## BaHf4N6 (Cmcm, no. 63)
r2SCAN results
V/N: 14 Å³/atom

## Pd5Bi6 (Immm, no. 71)
r2SCAN results
V/N: 23 Å³/atom

## HfNi4Al8 (I4/mmm, no. 139)
r2SCAN results
V/N: 14 Å³/atom

## CdAsP (I2_12_12_1, no. 24)
r2SCAN results
V/N: 24 Å³/atom

## MnPt9In2 (P4/mmm, no. 123)
r2SCAN results
V/N: 16 Å³/atom

## Ti6Al2O (Fm-3m, no. 225)
r2SCAN results
V/N: 15 Å³/atom

## MgWPt6 (Fm-3m, no. 225)
r2SCAN results
V/N: 15 Å³/atom

## TeS (P212121)
r²SCAN+rVV10 results
V/N: 32 Å³/atom

## CaTi11O20 (P-1, no. 2)
r²SCAN+U results
V/N: 11 Å³/atom

## Ni5Ir4 (I4/mmm, no. 139)
r2SCAN results
V/N: 12 Å³/atom

## Rb3U4O12 (R-3m, no. 166)
r²SCAN+U results
V/N: 17 Å³/atom

## C5H8O3 (C2/c, no. 15)
r²SCAN+rVV10 results
V/N: 8 Å³/atom
experiment: volume = 8.71 Å³/atom (100 K, diffraction)

## Ca3Al (Pnma, no. 62)
r2SCAN results
V/N: 35 Å³/atom

## WNi9In2 (P4/mmm, no. 123)
r2SCAN results
V/N: 12 Å³/atom

## C8H12I2Se (C2/c, no. 15)
r²SCAN+rVV10 results
V/N: 11 Å³/atom
experiment: volume = 11.67 Å³/atom (143 K, diffraction)

## Fr3TlCl4 (P2/c, no. 13)
r²SCAN+rVV10 results
V/N: 41 Å³/atom

## Ba6SeS3Cl2 (C2/m, no. 12)
r²SCAN+rVV10 results
V/N: 33 Å³/atom

## MgCuIn (P-62m)
r2SCAN results
V/N: 18 Å³/atom

## Ba3Mg2Al7 (R-3m, no. 166)
r2SCAN results
V/N: 25 Å³/atom

## Li3CuH4 (Pmn2_1, no. 31)
r2SCAN results
V/N: 9 Å³/atom

## K2PbPuCl8 (Pmmm, no. 47)
r²SCAN+rVV10 results
V/N: 28 Å³/atom

## AgAu5 (Amm2, no. 38)
r2SCAN results
V/N: 18 Å³/atom

## Sc3Co4P4 (Immm, no. 71)
r2SCAN results
V/N: 13 Å³/atom

## Y3NpPu2N6 (C2/m)
r2SCAN results
V/N: 15 Å³/atom